First-principles data

orthorhombic BiIn2S4 (No. 74), +4.5% uniaxial strain along [010] by r2SCAN -> energy relative to the unstrained structure 3.829 meV/atom, applied uniaxial stress (σ > 0 for tension) 1.109 GPa
rutile SnO2 (No. 136), +0.75% shear strain between [110] and [001] by HSE06 -> mean nearest-neighbour distance 2.059 Å, shortest Sn–neighbor distance in the first coordination shell 2.058 Å, distance from Sn to its farthest first-shell neighbor 2.067 Å
monoclinic C6H4BBrO2 (No. 15), -0.75% biaxial strain in the (001) plane by rVV10 -> m_e* 1.43 m_e
fluorite-type NpH2 by HSE06 (remark: not the ground state) -> magnetization M 1.2 μ_B/atom
CdCr2TiO6 (R3) by HSE06 (remark: doubtful) -> m_e* 3.41 m_e
rhombohedral VTi3C2N2 (No. 166) by N12 -> atomic volume 9 A^3/atom
trigonal ordered Mg0.5Cd0.5S (No. 156) by LDA -> m_e* 0.18 m_e
double perovskite ReCaBa2O6 (No. 87) by SCAN+rVV10 -> atomic volume 15 A^3/atom; vs experiment: volume 14.56 Å³/atom (diffraction)